vacancy-ordered double perovskite Rb2PdCl6: theory against experiment

Volume
- expt.: 27.69 Å³/atom (diffraction)
- calculated, MACE-MPA-0 (machine-learned potential): 29.84 Å³/atom
- calculated, r²SCAN+rVV10: 26.09 Å³/atom
- calculated, SevenNet-0+D3(BJ) (machine-learned potential): 26.75 Å³/atom
- calculated, HSE: 28.62 Å³/atom
- calculated, PET-OMAD-S (machine-learned potential): 26.65 Å³/atom
- calculated, r²SCAN: 27.21 Å³/atom
- calculated, SevenNet-l3i5+D3(BJ) (machine-learned potential): 26.98 Å³/atom
- calculated, GGA-PBE: 29.5 Å³/atom
- calculated, WC: 26.51 Å³/atom
- calculated, GGA-PBEsol: 26.44 Å³/atom
- calculated, LDA: 24.13 Å³/atom
- calculated, HSEsol: 26.79 Å³/atom

Lattice constant a
- expt.: 9.87 Å (cubic)
- calculated, GGA-PBE: 10.18 Å
- calculated, GGA-PBEsol: 9.837 Å
- calculated, r²SCAN: 9.94 Å